## NaBiZr2O6 (R3)
HSE03+SOC results
electron effective mass: 0.76 m0

## Föppl-structure dilithium peroxide, (10-10)-plane biaxial strain: -0.8%
PBEsol results
V/N: 7.9 Å³ per atom
measured: unstrained LiO (P63/mmc): volume = 8.37 Å³/atom (diffraction)